## CaLiP (P-62m)
rSCAN results
harmonic mean of the directional hole effective masses: 0.352 m_0

## GeSi4C5 (P3m1)
GFN1-xTB (tight binding) results
harmonic mean of the directional hole effective masses: 0.848 m_0

## Zn8S5Se3 (P3m1)
GGA-PBE results
harmonic mean of the directional hole effective masses: 0.397 m_0

## InAlSc₂Y₂N₆ (P2/m), (001)-plane biaxial strain: -4.5%, cell clamped out of plane
r²SCAN results
remark: doubtful
harmonic mean of the directional hole effective masses: 0.460 m_0

## Sc3AlO6 (R3)
GGA-PBEsol results
remark: doubtful
harmonic mean of the directional hole effective masses: 1.292 m_0

## In₅Cl₉ (R-3c), -2.4% (0001) biaxial strain
GGA-PBEsol results
remark: doubtful
harmonic mean of the directional hole effective masses: 2.752 m_0

## WSnO₅ (Pmn2₁), +2.4% [001] uniaxial strain
GGA-PBE results
harmonic mean of the directional hole effective masses: 2.287 m_0
total energy per atom referenced to zero strain: 3.111 meV atom⁻¹
σ_uniaxial (tensile > 0): 2.944 GPa

## ZnSiO3 (C2/m), +3% uniaxial strain along [010], other dimensions held
GGA-PBE results
remark: doubtful
harmonic mean of the directional hole effective masses: 1.880 m_0

## orthorhombic cesium lead bromide, +2% [100] uniaxial strain
GGA-PBEsol results
harmonic mean of the directional hole effective masses: 1.444 m_0
total energy per atom referenced to zero strain: 0.468 meV atom⁻¹
σ_uniaxial (tensile > 0): 0.211 GPa
observed: unstrained CsPbBr3 (Pnma): hole mass 0.26 m_e (angle-resolved photoelectron spectroscopy)

## GaLaTe₃ (P3m1)
LDA results
harmonic mean of the directional hole effective masses: 0.507 m_0

## ordered In₀.₇₅Ga₀.₂₅P (Amm2), -1.5% (001) biaxial strain
GGA-PBEsol results
harmonic mean of the directional hole effective masses: 0.139 m_0
total energy per atom referenced to zero strain: 3.471 meV atom⁻¹
direction-averaged in-plane stress σ_ip (positive for tension): -1.536 GPa

## Cu2InGaO4 (C2/m), -2% uniaxial strain along [001]
LDA results
remark: doubtful
harmonic mean of the directional hole effective masses: 1.842 m_0

## Al3PAs2 (P3m1)
GGA-PBEsol results
harmonic mean of the directional hole effective masses: 0.268 m_0
polycrystalline shear modulus in the Voigt-Reuss-Hill approximation: 41.47 GPa
Young's modulus (Voigt–Reuss–Hill average): 105.4 GPa
C11: 140.3 GPa
C12: 49.50 GPa

## orthorhombic GeS (Pnma), -1.2% biaxial strain in the (100) plane
GLLB-SC results
harmonic mean of the directional hole effective masses: 0.577 m_0
observed: unstrained GeS (orthorhombic layered, Pnma): hole mass 2.44 m_e (along c, 77 K, ARPES)

## Al₃GaIn₂N₆ (Cm), shear strain of +1.5% between the [100] and [010] directions
GGA-PBEsol results
remark: doubtful
harmonic mean of the directional hole effective masses: 1.125 m_0

## NbTaSe₅ (Pmm2)
GGA-PBE results
remark: doubtful: it relaxed to a cell whose proportions differ from the given one's by over 8%
harmonic mean of the directional hole effective masses: 0.672 m_0

## ordered In₀.₆Al₀.₄P (R3m)
GGA-PBE results
harmonic mean of the directional hole effective masses: 0.227 m_0

## Ag3BiO3 (R3c)
mBJ results
harmonic mean of the directional hole effective masses: 1.319 m_0

## ordered Ga₀.₇₅Al₀.₂₅P (P3m1)
PBEsol+D3 results
harmonic mean of the directional hole effective masses: 0.285 m_0

## ScBi2FeO6 (R3)
PBEsol+U results
harmonic mean of the directional hole effective masses: 1.375 m_0
highest spin magnetic moment among all atomic sites: 4.194 μB

## Y2TaNbO8 (C2), +2% biaxial strain in the (001) plane, other dimensions held
GGA-PBE results
harmonic mean of the directional hole effective masses: 1.857 m_0

## LaY2ScO6 (R3)
LDA results
harmonic mean of the directional hole effective masses: 1.512 m_0

## Al₂Ga₂InAs₅ (Cm), +1% [010] uniaxial strain
GGA-PBE results
harmonic mean of the directional hole effective masses: 0.100 m_0
total energy per atom referenced to zero strain: 0.697 meV atom⁻¹
σ_uniaxial (tensile > 0): 0.931 GPa

## alpha-AlF3 (R-3c), at 8 GPa
mBJ results
remark: doubtful
harmonic mean of the directional hole effective masses: 5.057 m_0

## ordered W₀.₂₅Mo₀.₇₅S₂ (Pmm2)
GGA-PBE results
harmonic mean of the directional hole effective masses: 0.760 m_0

## defect chalcopyrite mercury thiogallate (I-4)
PBE+D3(BJ) results
harmonic mean of the directional hole effective masses: 0.400 m_0

## Zr₂HfO₆ (Immm)
LDA results
remark: doubtful
harmonic mean of the directional hole effective masses: 0.704 m_0

## ordered WS₁.₂₅Se₀.₇₅ (P3m1), -3% (0001) biaxial strain
GGA-PBE results
harmonic mean of the directional hole effective masses: 1.382 m_0

## alpha-boron suboxide, +0.8% [1-100] uniaxial strain
r2SCAN+rVV10 results
remark: doubtful
harmonic mean of the directional hole effective masses: 0.505 m_0

## In5AlP6 (P-4m2), at 3 GPa
GGA-PBEsol results
harmonic mean of the directional hole effective masses: 0.190 m_0

## Zr₂LaNaO₆ (Amm2)
r2SCAN+D3(BJ)-ATM results
harmonic mean of the directional hole effective masses: 1.467 m_0

## ordered W₀.₅Mo₀.₅Te₂ (P-6m2)
GGA-PBE results
remark: doubtful
harmonic mean of the directional hole effective masses: 1.385 m_0